Calculated properties

| compound | space group | functional | result | lab value |
|---|---|---|---|---|
| monoclinic rubidium copper tantalum selenide (Rb$_2$CuTaSe$_4$) | C2 | HSE | calculated band gap 2.64 eV | - |
| cubic manganese(II) chromite | Fd$\bar{3}$m | PBEsol+DMFT at 600 K | magnetic ions' share of the states at the poorer edge of that gap 77 % | - |
| MnP-type vanadium monoarsenide | - | GGA-PBE | net moment 0.00 μB/atom | - |
| tetragonal Na$_2$Tl$_4$SCl$_4$ | P4/mnc | r²SCAN+rVV10 | calculated least direct gap 1.56 eV | - |
| orthorhombic intermetallic WCrPt$_2$ | Pmm2 | r²SCAN | volume 14.9 Å³/atom | - |
| Cu3Co3O8 | Pmm2 | r²SCAN | density 6.15 g/cm³; energy above competing phases 41 meV/atom; cohesive energy 4.49 eV/atom; states at Fermi level 0.31 per eV per atom | - |
| orthorhombic Ba$_2$LuO$_3$F | Pnma | the Bethe-Salpeter equation (on r²SCAN's bands) | binding energy of the lowest singlet exciton by the Bethe-Salpeter equation 0.439 eV; separation of the lowest singlet from the first that isn't dark 2 meV | - |
| SrNiO2 | Cmcm | r²SCAN+rVV10 | volume 13.6 Å³/atom | volume 14.34 Å³/atom (diffraction) |
| Rb3MnO4 | P21/m | GGA-PBE | net moment 0.00 μB/atom | - |
| orthorhombic barium copper palladium oxide (Ba$_3$CuPdO$_5$) | Cmmm | r²SCAN | calculated band gap 0.30 eV | - |
| cubic intermetallic ThPb | Fm$\bar{3}$m | GGA-PBE | volume 34.1 Å³/atom | ThPb (I41/amd): volume 29.15 Å³/atom (diffraction) |
| rhombohedral potassium iron chromium selenide (KFeCr$_2$Se$_4$) | R$\bar{3}$m | r²SCAN | largest atomic moment 3.21 μB; magnetisation 0.21 T; size of the spin polarisation at Fermi level 100 %; lead of parallel spins over the best other order -20 meV per magnetic atom | - |
| Bi2MnFeO6 | C2/m | r²SCAN+U | largest atomic moment 3.86 μB; magnetisation 0.00 T; lead of parallel spins over the best other order -60 meV per magnetic atom | - |
| CrAsO3 | P63mc | r²SCAN+U | net moment 0.00 μB/atom | - |
| M-fergusonite lutetium orthoniobate | - | GGA-PBE | volume 12.2 Å³/atom | - |
| ScNi2CuAu2 | Cm | r²SCAN | energy of formation -0.36 eV/atom | - |
| tetragonal barium iron selenide (BaFe$_2$Se$_4$) | I4/m | r²SCAN+rVV10 | energy of formation -1.01 eV/atom | - |
| tetragonal intermetallic ThMn$_2$Cu$_2$ | I4/mmm | r²SCAN | density 8.67 g/cm³; cohesive energy 4.10 eV/atom; states at Fermi level 0.713 per eV per atom | - |
| Al2CO | Pna21 | HSE | calculated band gap 3.93 eV | - |
| rhombohedral sodium iron technetium oxide (NaFeTc$_2$O$_6$) | R3 | r²SCAN+U | density 5.64 g/cm³; energy above competing phases 34 meV/atom | - |
| triclinic palladium platinum sulfide (PdPt$_2$S$_6$) | P$\bar{1}$ | HSE06+D3 | net moment 0.00 μB/atom | - |
| monoclinic RbPdAuCl4 | P21/c | r²SCAN | calculated band gap 0.13 eV | - |
| rhombohedral rubidium dititanate | R32 | r²SCAN | net moment 0.00 μB/atom | - |
| orthorhombic gadolinium indium silicide (Gd$_3$InSi) | Cmmm | r²SCAN | largest atomic moment 7.55 μB; magnetisation 2.07 T; size of the spin polarisation at Fermi level 24 %; lead of parallel spins over the best other order 61 meV per magnetic atom | - |